{"compound": "Pd5Al", "space_group": "C2/m", "method": "PBEsol", "bulk modulus [GPa]": 197}
{"compound": "3R-NbSe2", "space_group": "No. 160", "system": "under biaxial strain of -0.5% in the (0001) plane", "experiment": "unstrained NbSe2 (R3m): volume = 21.62 Å³/atom (diffraction)", "method": "GFN1-xTB (tight binding)", "remark": "doubtful: it relaxed to a cell whose proportions differ from the given one's by over 8%", "volume [Å³/atom]": 17.5}